Simulation summary

Q: What does r2SCAN+rVV10 give for Sr_Ca⁰ in orthorhombic WCaSr2N4 [Pmn2_1, no. 31] (32-atom cell, from the pure elements) (remark: doubtful: it includes the strain energy of another functional's geometry)?
A: The formation energy E_f is 0.2 eV.

Task: estimate the DFT-r2SCAN result for Gd_La in orthorhombic Sn3Ir4La2Sb [C222, no. 21] (1 in 6).
Answer: density of states N(E) averaged over approximately E_F ± 0.4 eV 0.447 states/eV per atom, degree of spin polarisation around E_F 0.21 %, total spin moment per cell 7.139 μB and max. atomic spin moment m_s 7.154 μB

Task: estimate the DFT-PBEsol result for the rhombohedral Sn2Ir3Ti2(11-20) surface [R3m, no. 160] (4.4 Å film).
Answer: workfunction 4.2 eV

Q: What does MACE-MPA-0 (machine-learned potential) give for hexagonal AuMgBa [P-62m, no. 189]?
A: The lowest zone-centre optic mode frequency (negative when imaginary) is 18.99 1/cm.

Task: estimate the vdW-DF3-opt2 result for the monoclinic BiYO4(010) surface [C2/c, no. 15] (11.0 Å film).
Answer: CBM depth below vacuum 6.2 eV

Q: What does DFT-PBEsol give for monoclinic LiNaK4P2 [C2/m, no. 12] (remark: doubtful: the cell and its end members may not have kept one structure)?
A: The mixing energy relative to K2NaP and K2LiP in the P63/mmc structure is 6.021 meV atom⁻¹.

Q: What does DFT-PBEsol give for a neutral vanadium-on-Co antisite (next to 12 Co) in cubic Co7V [Fm-3m, no. 225] (32-atom cell) (remark: doubtful)?
A: The density of states N(E) averaged over approximately E_F ± 0.4 eV is 1.180 states/eV per atom, the degree of spin polarisation around E_F is -35.28 %, the total spin moment per cell is 28.82 μB and the max. atomic spin moment m_s is 1.784 μB.

Task: estimate the r2SCAN+D3(BJ) result for a neutral Mg vacancy in MgZrPdAg [F-43m] (32-atom cell, from the pure elements).
Answer: formation energy E_f 2.5 eV

Task: estimate the DFT-PBEsol result for LiBa2AlS4 [P21/m].
Answer: formation energy per atom -1.8 eV/atom

Q: What does DFT-HSE06 give for V_Pd⁰ (site 3 of 5) in tetragonal ZnPd14Nb [P4/mmm, no. 123] (32-atom cell, from the pure elements) (remark: doubtful: it includes the strain energy of another functional's geometry)?
A: The formation energy E_f is 1.6 eV.

Q: What does DFT-PBEsol give for cubic MgO2 [Pa-3, no. 205]?
A: The computed widest gap in the density of states around E_F is 3.954 eV and the computed energy gap between occupied and unoccupied states is 3.954 eV.
Measurements on MgO2 (Pa-3) find an optical gap of 4.41 eV (nanostructure, UV-Vis absorption).

Q: What does DFT-r2SCAN give for Ga_Al (5-fold site) in orthorhombic Al2AgPdLa [Cmme, no. 67] (1 in 12)?
A: The density of states N(E) averaged over approximately E_F ± 0.4 eV is 0.619 states/eV per atom.